1. Mg3BN3 in No. 123, -2.4% uniaxial strain parallel to [001]: MS0 volume 10 Å3/atom [lab value: unstrained Mg3BN3 (P63/mmc): volume 12.46 Å³/atom (diffraction)]
2. As2Sb2S3Te3 in No. 166: rVV10 volume 27 Å3/atom